HSE06 predicts that FeNi2SbO6 in R3 has a calculated band gap of 3.3 eV.
HSEsol gives Mg3CdTe4 in P-43m a calculated band gap of 2.7 eV. As measured, Mg3CdTe4 (alloy, F-43m) has a band gap of 2.8 eV (film).